{"formula": "W₂MoGeSi₅", "sg": "Cm", "case": "biaxially strained by +1.5% in the (001) plane", "xc": "DFT (LDA)", "computed energy band gap [eV]": 0.00}
{"formula": "fcc Pd", "case": "at 6 GPa", "xc": "DFT-PBE", "atomic volume [A^3/atom]": 15.0, "measured": "Pd (Fm-3m) at ambient pressure: volume 14.75 Å³/atom (diffraction)"}
{"formula": "NaCl-type SnAs", "xc": "DFT-PBE", "electronic density of states near the Fermi level (within about 0.2 eV) [states/eV per atom]": 0.320, "mean Fermi speed [10⁵ m/s]": 14.74}
{"formula": "zinc-blende GaP", "case": "biaxially strained by -1.2% in the (001) plane", "xc": "DFT-PBE", "computed minimum direct band gap [eV]": 1.657, "measured": "unstrained GaP (F-43m): smallest direct gap 2.77 eV (E0 transition)"}
{"formula": "RuCo", "sg": "R3̄m", "xc": "vdW-DF-cx", "remark": "not the ground state; doubtful: it includes the strain energy of another functional's geometry", "formation energy from the elements [eV atom⁻¹]": 0.19}
{"formula": "WSTe", "sg": "R3m", "case": "at 2 GPa", "xc": "TASK", "computed minimum direct band gap [eV]": 1.734}
{"formula": "BiSbSe₃", "case": "2D form, biaxially strained in plane by +2.25%", "xc": "DFT-PBE", "harmonic mean of the directional hole effective masses [m0]": 0.844}
{"formula": "In₂Al₂As₃Sb", "sg": "Pm", "xc": "DFT-PBEsol", "atomic volume [A^3/atom]": 26.9}